| crystal | space group | case | method | remark | result | lab value |
|---|---|---|---|---|---|---|
| HfTi2TaN4 | P3m1, #156 | - | PBEsol | - | density of states N(E) averaged over approximately E_F ± 0.4 eV 0.376 states/eV per atom | - |
| Cs2Zn3N2Te | P6/mmm, #191 | - | LAK | - | theoretical lowest direct bandgap 0.617 eV | - |
| HfSSe | R3m, #160 | uniaxial [1-100] strain of +1.2% | r2SCAN+D3(BJ) | - | average Poisson strain -0.278 % | - |
| BiVO4 | P-4m2 | - | r2SCAN | - | DOS at the Fermi level 0.150 states/eV per atom | - |
| Zn5Se2Te3 | R3m, #160 | - | PET-OMAD-S (machine-learned potential) | - | Voigt–Reuss–Hill shear modulus 24.32 GPa; aggregate Young's modulus Y (VRH) 63.34 GPa; elastic constant C11 92.05 GPa; elastic constant C12 36.48 GPa; elastic constant C13 31.29 GPa; elastic constant C33 98.19 GPa | - |
| SiSe2 | P6222 | - | SevenNet-l3i5 (machine-learned potential) | - | mean atomic volume 33.5 Å³/atom | SiSe2 (Ibam): volume 28.25 Å³/atom (diffraction) |
| CoNiO4 | - | sheet | r2SCAN | - | maximum local spin moment 0.876 μB | - |
| LiOsCa2O6 | Fm-3m, #225 | - | PBE | - | mean atomic volume 11.6 Å³/atom | - |
| CsGeI3 | P4/mbm, #127 | - | PBEsol | doubtful: differences from other cells or methods may come from unequal k-meshes, smearings or other settings | mean atomic volume 40.2 Å³/atom | CsGeI3 (R3m): volume 42.79 Å³/atom (293 K, diffraction) |
| orthorhombic perovskite TiFeO3 | - | - | PBE | not the ground state | maximum local spin moment 3.596 μB | TiFeO3 (R-3): ordered moment 4 μB (for Fe, approximate, neutron diffraction) |
| Pt2Si | I4/mmm, #139 | (110) plane strained biaxially by +0.8% | PET-MAD-S 1.6 (machine-learned potential) | - | lowest q = 0 optical phonon frequency ν_opt (minus sign if imaginary) 145.8 cm-1 | - |
| Na2H2SbCl | Pm, #6 | pressurized to 1 GPa | PBE | doubtful | reciprocal of the direction-averaged inverse hole effective mass 0.783 m0 | - |
| NaLiSn4As4 | P2/m | - | PET-OMAD-S (machine-learned potential) | - | mean atomic volume 24.2 Å³/atom | - |
| Hf3MoC2N2 | P4mm | - | MACE-MPA-0 (machine-learned potential) | - | enthalpy of formation -1.09 eV atom⁻¹ | - |
| GeSe | - | sheet, +3% biaxial strain in its plane | PBE | - | lowest q = 0 optical phonon frequency ν_opt (minus sign if imaginary) 67.41 cm-1 | - |
| cubic perovskite KMgF3 | - | (001) plane strained biaxially by +3.6% | PBE | - | mean atomic volume 13.9 Å³/atom | unstrained KMgF3 (Pm-3m): volume 12.67 Å³/atom (diffraction) |